{"formula": "CoRu2Al3Ge2", "sg": "P-1", "xc": "r2SCAN meta-GGA", "volume per atom [Å^3/atom]": 14.3}
{"formula": "BiSbO2I2", "sg": "Pmma", "xc": "r²SCAN+D4", "volume per atom [Å^3/atom]": 24.2}
{"formula": "Sc2RuIn", "sg": "Fm-3m", "xc": "r2SCAN meta-GGA", "volume per atom [Å^3/atom]": 19.0, "observed": "Sc2RuIn (P4/mmm): volume = 19.23 Å³/atom (293 K, diffraction)"}
{"formula": "InSb2Se4Br", "sg": "R3m", "xc": "r²SCAN+rVV10", "volume per atom [Å^3/atom]": 27.6, "observed": "InSb2Se4Br (C2/m): volume = 27.35 Å³/atom (293 K, diffraction)"}
{"formula": "Na2Cr2O7 (disodium dichromate)", "sg": "C2/m", "xc": "B3LYP", "volume per atom [Å^3/atom]": 15.4, "observed": "Na2Cr2O7 (P-1): volume = 14.51 Å³/atom (diffraction)"}
{"formula": "AuI2Cl", "sg": "P4_12_12", "case": "without spin polarization", "xc": "r²SCAN+rVV10", "volume per atom [Å^3/atom]": 32.3}
{"formula": "Chevrel-type CdMo6Se8", "xc": "r2SCAN meta-GGA", "volume per atom [Å^3/atom]": 21.0}
{"formula": "LiAcAsH", "sg": "P-6m2", "xc": "HSE06 hybrid DFT", "volume per atom [Å^3/atom]": 18.3}